DFT results

| Formula | Space group | System | Method | Remark | Result | measured |
|---|---|---|---|---|---|---|
| K3NaS2O8 | P-3m1 | +2.4% biaxial strain in the (10-10) plane, other dimensions held | PBEsol | without LO-TO splitting | highest Γ-point phonon frequency 1148 cm-1 | - |
| Zr₃Co₈Al | No. 160 | -3.6% [0001] uniaxial strain | PBE | doubtful | net magnetization 0.38 μB per atom | - |
| fluorite-type AuGa₂ | - | - | LDA | - | B_0 96 GPa | - |
| Ge₂ScSbTe₅ | No. 8 | - | PBE | doubtful: it includes the strain energy of another functional's geometry | enthalpy of formation -0.36 eV per atom | - |
| Ta₃W₄Ag | No. 6 | - | PBEsol | - | density of electronic states g(E) within roughly 0.2 eV on either side of the Fermi level 0.715 states/eV per atom | - |
| magnesium telluride (MgTe) | No. 194 | under 2 GPa | LDA | - | calculated smallest direct gap 0.574 eV | MgTe (F-43m) at ambient pressure: band gap 3.67 eV (2 K) |
| Mg2ScNbO6 | P4/mmm | - | PW91 | - | calculated smallest direct gap 1.600 eV | - |
| Li3As | P63/mmc | on the lattice of Li3Sb | SCAN | - | calculated electronic band gap 1.27 eV | - |
| Pb₃ZrTi₂O₉ | No. 99 | - | PBE | - | calculated smallest direct gap 2.026 eV | - |
| CaGaSiH | No. 156 | - | r2SCAN | without LO-TO splitting | highest Γ-point phonon frequency 1223 cm-1 | - |
| Fe₃AlO₆ | No. 146 | -1.6% [0001] uniaxial strain | PBE | - | lattice parameter a 4.996 Å; c-axis lattice parameter 13.49 Å; D_calc 4.963 g/cm^3; average distance from each atom to its closest neighbor 1.911 Å; smallest first-neighbour distance of aluminum 1.883 Å; distance from Al to its farthest first-shell neighbor 1.978 Å | - |
| bismuth tellurochloride (BiTeCl) | No. 186 | - | rVV10 | - | volume per atom 33.6 Å^3/atom | - |
| C₃Si₅ | No. 160 | - | r2SCAN | - | density of electronic states g(E) within roughly 0.2 eV on either side of the Fermi level 0.187 states/eV per atom | - |
| Cd2SSe | P3m1 | +0.75% uniaxial strain along [0001] | PET-OMAD-S (machine-learned potential) | - | volume per atom 26.5 Å^3/atom | - |
| Cd3S2Se | P-3m1 | +1.5% biaxial strain in the (10-10) plane, other dimensions held | PET-OMat-S (machine-learned potential) | - | ΔE vs. the undeformed cell 4.444 meV/atom; average in-plane normal stress (+ tensile, − compressive) 2.094 GPa | - |
| NaLiCr₃O₇ | No. 6 | - | PBE+U | - | maximum local spin moment 2.840 Bohr magnetons | - |
| niobium phosphide (NbP) | No. 194 | hexagonal wurtzite as starting point | r2SCAN | doubtful | density of electronic states g(E) within roughly 0.2 eV on either side of the Fermi level 0.505 states/eV per atom; mean Fermi velocity ⟨v_F⟩ 4.420 10⁵ m/s | - |
| Fe₂CoPt | No. 160 | - | WC | - | density of electronic states g(E) within roughly 0.2 eV on either side of the Fermi level 0.897 states/eV per atom; mean Fermi velocity ⟨v_F⟩ 3.084 10⁵ m/s; spin polarization near the Fermi level -59.17 %; maximum local spin moment 2.813 Bohr magnetons | - |
| Y₄AgHg₂In | No. 166 | - | PBEsol | - | lowest optical phonon frequency at Γ (imaginary shown as negative) 46.85 cm-1 | - |
| rock-salt PbSe | Fm-3m | -1.6% uniaxial strain along [110] | PBE | doubtful: the gap is so narrow that the bands may be crossed or inverted | calculated electronic band gap 0.11 eV | unstrained PbSe (halite, Fm-3m): band gap 0.27 eV |
| LiCuV3O7 | P21/m | - | PBE+U | - | volume per atom 11.2 Å^3/atom | - |
| Li₈GeO₆ | No. 148 | - | PBEsol | - | m_e* 0.65 m_e | - |
| Ti₂IrPdSi₄ | No. 6 | ε_biax = -3% in the (001) plane | PBE | - | density of electronic states g(E) within roughly 0.2 eV on either side of the Fermi level 0.614 states/eV per atom; ΔE vs. the undeformed cell 8.569 meV/atom; average in-plane normal stress (+ tensile, − compressive) -2.862 GPa | - |
| ordered GaTe₀.₅Se₀.₅ | No. 187 | - | PBEsol+D3(BJ) | without LO-TO splitting | highest Γ-point phonon frequency 307 cm-1 | - |
| Cs3NbO8 | I-42m | - | MACE-MPA-0 (machine-learned potential) | - | Hill shear modulus 12.37 GPa; Hill-averaged Young's modulus 32.79 GPa; C11 58.56 GPa; C12 20.75 GPa; C13 17.94 GPa; C33 52.21 GPa | - |
| γ-magnesium orthosilicate | - | - | PBE | without LO-TO splitting | highest Γ-point phonon frequency 791 cm-1 | highest zone-centre phonon 837 cm⁻¹ (spinel, powder, micro-Raman) |
| W₃TaSe₆Te₂ | No. 187 | - | rev-vdW-DF2 | - | volume per atom 22.0 Å^3/atom | - |
| SrTiGeO5 | P21/c | +1.2% biaxial strain in the (001) plane | PBEsol | - | distance from Sr to its farthest first-shell neighbor 2.611 Å; strain along the (001) plane normal -0.826 % | - |
| HgMnSSe | R3m | - | PBEsol | - | density of electronic states g(E) within roughly 0.2 eV on either side of the Fermi level 0.425 states/eV per atom; mean Fermi velocity ⟨v_F⟩ 2.993 10⁵ m/s; spin polarization near the Fermi level -24.42 %; maximum local spin moment 2.463 Bohr magnetons | - |
| Si3P4 | Fd-3m | - | HSEsol | - | calculated electronic band gap 0.00 eV | - |
| Rb₃HI₂ | No. 123 | - | PBE+D3 | - | m_e* 0.46 m_e | - |
| NiPtCu₆ | No. 225 | - | PET-OMat-S (machine-learned potential) | - | lowest optical phonon frequency at Γ (imaginary shown as negative) 89.39 cm-1 | - |